compound, symmetry, system, expt., functional, remark, V/N [Å³/atom]
monoclinic C2H6Zn, P2_1/c, P = 8 GPa, -, MACE-MPA-0+D3(BJ) (machine-learned potential), doubtful: it relaxed to a cell whose proportions differ from the given one's by over 8%, 7.7
monoclinic Sr2YInTe4, P2/m, -, -, hybrid DFT (HSE06), -, 35.3
rhombohedral Cd3ZnS2Te2, R3m, +0.5% biaxial strain parallel to (0001), -, DFT (r2SCAN), -, 28.6
monoclinic ZrTaSn2Se8, P2/m, -, -, rev-vdW-DF2, -, 25.6
Cu2Bi, P63/mmc, -, -, DFT-PBEsol, -, 17.3
orthorhombic Nb8Pt, Fmmm, -, -, MACE-MPA-0 (machine-learned potential), -, 17.8
Ta2Au3, I4/mmm, -, -, DFT-PBEsol, -, 17.0
monoclinic Cu2MgSnS2Se2, C2, -, -, PET-OMAD-S (machine-learned potential), -, 21.8
trigonal Mo2CrRuN4, P3m1, -, -, DFT (r2SCAN), -, 9.5
orthorhombic Co4RhNiAl6, Imm2, -, -, DFT-PBEsol, -, 11.7
cubic Hf2RuIr, Fm-3m, -, -, DFT-PBEsol, -, 16.7
Zr2Ni4GaSb, P-3m1, +1% uniaxial strain along [1-100], -, DFT-PBEsol, -, 14.9
tetragonal Cs2MgSnSe4, I-42m, -, -, PET-MAD-S 1.6 (machine-learned potential), -, 33.4
tetragonal VBAsO, P4/nmm, -, -, DFT (r2SCAN), -, 13.8
hexagonal RbBeP, P6_3/mmc, -, -, DFT (r2SCAN), -, 22.4
half-Heusler YNiSb, -, -, volume = 20.96 Å³/atom (diffraction), DFT (LDA), -, 20.0
WRu3CoSi5, P4mm, +1.2% biaxial strain in the (001) plane, -, r2SCAN+rVV10, -, 12.4
rhombohedral NaTbTe2, R-3m, -, -, DFT (r2SCAN), -, 31.9
monoclinic PtTaNbTe6, Cm, -1.5% biaxial strain parallel to (001), -, rVV10, -, 27.7
monoclinic W2MoS4Te2, Cm, -, -, r2SCAN+D3(BJ), -, 20.4
tetragonal Nb8Re, I4/mmm, P = 8 GPa, -, PET-OMat-S (machine-learned potential), -, 17.2
monoclinic HfNbCoSi2, C2/m, +1.5% biaxial strain parallel to (010), -, PET-OMat-S (machine-learned potential), -, 15.2
cubic Li6PO5I, F-43m, -, -, MACE-MPA-0 (machine-learned potential), -, 12.1
tetragonal BaScSiF, P4/nmm, -, -, SevenNet-0 (machine-learned potential), -, 24.7
tetragonal Sr2IrPt3In4, P-4m2, P = 6 GPa, -, r2SCAN+D3(BJ)+SOC, -, 21.3
hexagonal CsPbCO3F, P-6m2, -, "volume = 18.35 Å³/atom (293 K, diffraction)", WC, -, 17.6
orthorhombic Zr4As3O, Cmmm, -, -, SOGGA, -, 17.7
RuAl2, Fddd, -1% biaxial strain in the (001) plane, -, DFT-PBEsol, -, 13.5
tetragonal LaGd2SnO, P4/mmm, -, -, SevenNet-0 (machine-learned potential), not the ground state, 24.0
tetragonal Hf2Ir2Co2InPb, P-4m2, -, -, MS0, -, 16.4
tetragonal CoAlGe, P4/nmm, -, -, DFT (r2SCAN), -, 14.1
gamma-GaSe, R3m, uniaxial [1-100] strain of +0.8%, unstrained GaSe (P63/mmc): volume = 24.13 Å³/atom (diffraction), HSE06+D3, -, 25.1